DFT results

When 4H-SiC (+0.5% axial strain in the [0001] direction) is calculated with GFN1-xTB (tight binding), the volume is 11.3 Å³/atom. As measured, unstrained SiC (R3m) has a volume of 10.33 Å³/atom (diffraction). When Ga1 N2 Sc1 in P4/mmm is calculated with DFT (PBE), the volume is 10.8 Å³/atom. We ran DFT (PBEsol) on O4 Si1 Ti1 in P-3m1 and found that its volume is 20.4 Å³/atom. We ran DFT (PBEsol) on Al2 Ni1 in P-3m1 and found that its volume is 13.5 Å³/atom. We ran PET-MAD-S 1.6 (machine-learned potential) on Hg1 S2 Zn1 in P63mc and found that its volume is 22.7 Å³/atom. When Li4 Nb1 O4 in I4/m is calculated with DFT (PBE), the volume is 11.1 Å³/atom. When Cr1 N2 Nb1 in R-3m (20 GPa) is calculated with DFT (r2SCAN) (remark: doubtful: it relaxed to a cell whose proportions differ from the given one's by over 8%), the volume is 9.3 Å³/atom. When Ge3 Pd1 Pt3 Si1 in Pm is calculated with DFT (PBEsol), the volume is 15.8 Å³/atom.